First-principles data

- Ti₄Ir₂Si₃Ge (Imma): PET-OMat-S (machine-learned potential) S-wave velocity of the polycrystalline material 3.495 km s⁻¹, Debye temperature Θ_D from the average sound velocity 468.6 K
- ordered Sc₀.₂₅Al₀.₇₅N (P4̄3m): PBEsol Hill-averaged shear modulus G_H 78.99 GPa, modulus of elasticity (Hill average) 207.3 GPa, single-crystal elastic constant C11 244.0 GPa, single-crystal elastic constant C12 154.1 GPa, single-crystal elastic constant C44 115.2 GPa
- TaAsSe (Immm): HSE06 enthalpy of formation -0.65 eV atom⁻¹
- ZnTiF6 (Fm-3m), at 4 GPa: HSE06 lattice parameter along the a axis 7.694 Å, calculated density 3.314 g/cc, ⟨d_NN⟩ 1.870 Å, shortest center-to-vertex distance in the Zn coordination polyhedron 1.995 Å, distance from Zn to its farthest first-shell neighbor 1.995 Å, ΔV/V_0 -3.877 %
- C7H7Cl2CuN7 (P-1): HSE06+D3(BJ) maximum local spin moment 0.693 Bohr magnetons
- SrPt₄Bi₆ (C2/c): r²SCAN enthalpy of formation -0.41 eV atom⁻¹
- CO₂ (Pa3̄): r2SCAN+D3(BJ) (remark: doubtful) hole effective mass (harmonic mean over directions) 4.484 m₀
- Ag₃In₂Sn₃ (R3̄m): LDA average DOS within approximately ±0.2 eV of the Fermi level 0.323 states/eV per atom
- Lu₃In₃Se₂S₄ (P1): SOGGA theoretical E_gap 0.41 eV
- SnO (I4/m), +2.4% biaxial strain in the (100) plane: r2SCAN+rVV10 hole effective mass (harmonic mean over directions) 1.157 m₀, strain energy 3.128 meV per atom, mean in-plane stress (negative in compression) 1.046 GPa
- PtTl2F6 (P-3m1), +3% uniaxial strain along [1-100]: HSE06 theoretical minimum direct energy gap 3.943 eV, median optical transition energy 8.563 eV
- Y₄AuZn (P4/mmm): MACE-MPA-0 (machine-learned potential) Hill-averaged shear modulus G_H 25.29 GPa, modulus of elasticity (Hill average) 65.38 GPa, single-crystal elastic constant C11 86.13 GPa, single-crystal elastic constant C12 32.56 GPa, single-crystal elastic constant C13 40.61 GPa, single-crystal elastic constant C33 72.98 GPa
- BaLa2Nb2O9 (I4/mmm), -0.5% uniaxial strain along [100]: HSE06 c-axis length 25.16 Å, calculated density 6.264 g/cc, ⟨d_NN⟩ 2.113 Å, shortest center-to-vertex distance in the O coordination polyhedron 1.827 Å, distance from O to its farthest first-shell neighbor 2.345 Å, avg. transverse strain ε_T 0.168 %
- Ce₂CuO₄ (I4/mmm): LDA average DOS within approximately ±0.2 eV of the Fermi level 1.573 states/eV per atom, spin polarisation near the Fermi level 74.56 %, maximum local spin moment 0.567 Bohr magnetons
- K2MnCl4Br2 (I4/mmm), +2.4% uniaxial strain along [001]: PBEsol volume 26.3 Å³ per atom
- TeSe3O (P1), +3% uniaxial strain along [010]: mTASK (remark: doubtful) CBM effective mass 1.01 m₀
- Sr2HfS4 (Pbam): PET-OMAD-S (machine-learned potential) bulk modulus B 57 GPa
- Zr2PtS6 (P-31m), +2% biaxial strain in the (0001) plane, other dimensions held: r2SCAN+D3(BJ) theoretical E_gap 1.42 eV
- BiFe₂F₉ (P321): PET-OMat-S (machine-learned potential) (remark: not the ground state; doubtful: it relaxed to a cell whose proportions differ from the given one's by over 8%) lowest Γ-point phonon frequency excluding acoustic modes (imaginary reported as negative) 72.89 cm⁻¹
- SnSSe (P2): r2SCAN+D3(BJ) calculated density 4.494 g/cc, ⟨d_NN⟩ 2.461 Å, lattice parameter along the a axis 3.765 Å, b-axis length 5.813 Å, c-axis length 3.879 Å, cell angle beta (conventional cell) 90.02 °
- MoCo₃Si₄ (R3), -1% biaxial strain in the (0001) plane: PBEsol volume 11.6 Å³ per atom
- NiTaNb2W4 (C2/m), -3% biaxial strain in the (001) plane: PET-OMAD-S (machine-learned potential) volume 15.3 Å³ per atom
- BaNb₂O₆ (Pmma): HSE06 theoretical E_gap 3.25 eV [measured: BaNb2O6 (C2221): band gap 3.84 eV (powder, diffuse reflectance)]
- TaOBr₂I (C2/m): rev-vdW-DF2 theoretical minimum direct energy gap 1.603 eV
- Ag₂Au₅ (R3̄m): r²SCAN volume 17.5 Å³ per atom
- SrCF (C2/m), -1.5% biaxial strain in the (001) plane: HSE06 distance from C to its farthest first-shell neighbor 1.247 Å, (001) out-of-plane strain 1.359 %
- Ge₆SnSSe₆ (R3m): PBEsol bulk modulus B 49 GPa
- Mg4Au3In (P4/mmm): LDA average DOS within approximately ±0.2 eV of the Fermi level 0.306 states/eV per atom
- Sc2S (P63mc), at 1 GPa: LAK average DOS within approximately ±0.2 eV of the Fermi level 0.895 states/eV per atom
- Ag3CrH6 (C2/m): PET-OMat-S (machine-learned potential) (remark: doubtful: it relaxed to a cell whose proportions differ from the given one's by over 8%) volume 10.0 Å³ per atom
- NaCuHgSiS4 (I-4): r²SCAN theoretical E_gap 0.85 eV
- CaRh2S6 (P-31m): HSE06 average DOS within approximately ±0.2 eV of the Fermi level 0.335 states/eV per atom